First-principles data

formula, symmetry, system, functional, result, lab value
MnPd2Sn, Fm-3m, -, PBEsol, volume 16 Å³ per atom, volume = 16.25 Å³/atom (diffraction)
Cu₂RhBr₆, #148, -, rVV10, density 5.385 g/cm³; mean distance to the nearest neighbour 2.561 Å; lattice constant a 6.558 Å; mean distance from the Br site to its 2 nearest neighbours 2.594 Å, -
CuZnO₂, #156, +2% uniaxial strain along [1-100], r2SCAN, mean transverse strain -0.808 %, -
La₂Cu₂AlGa₅, #38, -, HSE06, theoretical band gap 0.0 eV, -
Rh2NiAl4, R-3m, -4.5% biaxial strain in the (0001) plane, SevenNet-l3i5 (machine-learned potential), volume 14 Å³ per atom, -
PbO, #225, -, r2SCAN, shear modulus (Hill average) 40.58 GPa; Young's modulus (Hill average) 107.2 GPa; elastic constant C11 177.1 GPa; elastic constant C12 61.16 GPa; elastic constant C44 31.86 GPa; Poisson's ratio (Hill average) 0.321, -
Au₂CdSiSe₂Te₂, #42, -, SG4, energy of formation -0.1 eV per atom, -
Cu₄S, #114, -, PBEsol, theoretical band gap 0.0 eV, -